Computed values

* C8H2F4O4 (space group C2/m), at 4.5 GPa: PET-MAD-S 1.6+D3(BJ) (machine-learned potential) mean atomic volume 9.7 Å³ per atom
* I6In2NaY (space group R3, No. 146): HSE06 hybrid DFT mean atomic volume 44.0 Å³ per atom
* Fe2P2O7 (space group C2/m), -0.5% uniaxial strain along [010]: DFT (PBEsol) mean atomic volume 10.9 Å³ per atom; vs experimental value: unstrained Fe2P2O7 (P21/c): volume = 10.37 Å³/atom (296 K, diffraction)
* Nb5NiPtTi (space group Pmm2, No. 25), -0.75% biaxial strain parallel to (100): DFT (PBEsol) mean atomic volume 16.0 Å³ per atom
* Zn2SeTe (space group R3m), R3m order with 38% unlike pairs: PET-OMat-S (machine-learned potential) mean atomic volume 26.6 Å³ per atom
* GaMgPt (space group P-62m, No. 189): SCAN+rVV10 mean atomic volume 16.2 Å³ per atom
* BaInO3 (space group Pm-3m, No. 221): r2SCAN meta-GGA mean atomic volume 15.1 Å³ per atom
* BaSbH (space group P1), -1.5% biaxial strain in the (010) plane: SevenNet-0 (machine-learned potential) mean atomic volume 29.2 Å³ per atom